First-principles data

crystal  space group  case  method  remark  result  measured
(010)-oriented HfMoSi surface  Pnma, No. 62  3.5 Å thin film  PBEsol  -  surface energy 2.65 J/m2  -
WSiC2  P3m1  -  PBEsol  -  lowest optical phonon at the zone centre (negative if imaginary) 147.6 cm⁻¹  -
Hf2ZrS5Se  Cm  sheet, 2 layers  PET-OMat-S+D3(BJ) (machine-learned potential)  -  cleavage energy 0.43 J/m2  -
ScV4N5  P4/mmm  neutral N vacancy (4-fold site), 30-atom cell  PBE  -  density of states within about 0.4 eV of the Fermi level 0.550 states/eV per atom; spin polarisation near the Fermi level -3.64 %; net spin moment of the cell 1.016 μB; largest spin moment on one atom 0.103 μB  -
(010)-oriented AgInSn surface  Cm, No. 8  8.5 Å thin film  PBE  -  mean distance to the nearest neighbour 2.891 Å; distance between the film's outermost nuclei 6.429 Å; shortest distance between two atoms 2.794 Å  -
(100)-oriented bismuth oxysulfide surface  I4/mmm, No. 139  3.8 Å thin film  PBE  doubtful: it includes the strain energy of another functional's geometry  surface energy 0.26 J/m2  -
(11-20)-oriented ordered CdS0.5Se0.5 surface  R-3m, No. 166  3.9 Å thin film  r2SCAN  -  electron affinity 4.19 eV  -
VNbO4  Imm2  (100) surface, 4.0 Å film  PBE  -  ionization energy 4.26 eV  -
Na8Tl2Cl3F5Br2  Pm, No. 6  -  PBEsol  -  mean distance from Cl to its 6 nearest neighbours 2.904 Å; mean distance from F to its 6 nearest neighbours 2.544 Å  -
Mo3InTe3  P63/m, No. 176  -  PET-OMAD-S (machine-learned potential)  -  volume 24.7 Å³/atom  -
PtPd2Bi3  R-3c  (11-20) surface, 3.7 Å film  PBE  doubtful: it includes the strain energy of another functional's geometry  surface energy 0.58 J/m2  -
lead(II) bromide  R-3m, No. 166  -  HSE06@PBE  -  calculated smallest direct gap 3.346 eV  PbBr2 (Pnma): band gap 4.23 eV (from exciton spectrum)
(010)-oriented titanium monosilicide surface  Cmmm, No. 65  8.2 Å thin film  r2SCAN  -  density of states within about 0.2 eV of the Fermi level 0.756 states/eV per atom  -
NbMo  Cmmm  (010) surface, 13.8 Å film  WC  -  density of states within about 0.2 eV of the Fermi level 0.802 states/eV per atom  -
wurtzite aluminum arsenide  -  -  HSE06  -  calculated widest gap near the Fermi level 2.469 eV; calculated gap between filled and empty levels 2.469 eV  AlAs (F-43m): band gap 2.16 eV
ZnAlInSe4  I-4, No. 82  -  PBE  -  density 4.691 g/cm³; mean distance to the nearest neighbour 2.471 Å; lattice constant a 5.642 Å; lattice constant c 11.63 Å; mean distance from In to its 4 nearest neighbours 2.634 Å; mean distance from Al to its 4 nearest neighbours 2.431 Å  -
CeO2  I41/amd  (001) surface, 5.9 Å film  PBEsol  -  ionization energy 4.88 eV  CeO2 (Fm-3m): ionisation energy 7.7 eV (film, (111) face, photoelectron spectroscopy)
NiSi3P4  I-42m, No. 121  -  LDA  -  calculated widest gap near the Fermi level 0.277 eV; calculated gap between filled and empty levels 0.277 eV  -
(010)-oriented ordered NbAs0.5P0.5 surface  Imm2, No. 44  6.9 Å thin film  PBE  -  density of states within about 0.2 eV of the Fermi level 0.652 states/eV per atom  -
Co2NiRuSi8  I4/mmm  -  PBEsol  -  formation energy -0.49 eV/atom  -
Ir4PdPtNi2Si8  Cm, No. 8  -  PBE  -  formation energy -0.64 eV/atom  -
ordered Hf0.5Zr0.5GeO4  I-4, No. 82  neutral Ge monovacancy (site 1 of 2), 24-atom supercell, elemental reference states  PBE  -  formation energy 10.46 eV  -
NbP  I41md  (110) surface, 5.9 Å film  PET-MAD-S 1.6+D3(BJ) (machine-learned potential)  -  surface energy 2.59 J/m2  -
In2Ga5P7  R3m  -  GFN1-xTB (tight binding)  -  elastic constant C44 31.45 GPa  -
Be5Au  F-43m, No. 216  -  PBE  -  lattice constant a 6.113 Å  a = 6.097 Å (diffraction)
(10-10)-oriented α-tantalum hemicarbide surface  -  8.0 Å thin film  PBEsol  -  mean distance to the nearest neighbour 2.137 Å; distance between the film's outermost nuclei 6.701 Å; shortest distance between two atoms 2.091 Å  -
CoPdSi  P-62m, No. 189  substitutional Ge on the Si site (next to 6 Co and 3 Pd), substituted fraction x = 1/9  PBEsol  -  substitution energy 0.93 eV  -
Si2GeC  P-4m2, No. 115  -  PBEsol  -  volume 15.0 Å³/atom  -
(100)-oriented Mo4Re surface  C2/m, No. 12  12.7 Å thin film  PBE  -  density of states within about 0.2 eV of the Fermi level 0.832 states/eV per atom  -
(11-20)-oriented ordered In0.6Al0.4P0.6As0.4 surface  R3m, No. 160  6.2 Å thin film  MACE-MPA-0 (machine-learned potential)  -  surface energy 0.56 J/m2  -
ordered In0.5Ga0.5AlO3  Cm, No. 8  -  MACE-MPA-0 (machine-learned potential)  doubtful: it relaxed to a cell whose proportions differ from the given one's by over 8%  bulk modulus 148 GPa  -
magnesium germanium nitride  R3m, No. 160  substitutional C on the N site (next to 3 Ge and 1 Mg), substituted fraction x = 1/14  PBEsol  -  lattice constant a 3.193 Å; lattice constant c 16.34 Å; mean distance from the doped site to its 4 nearest neighbours 2.015 Å; change in volume per atom 0.460 %  -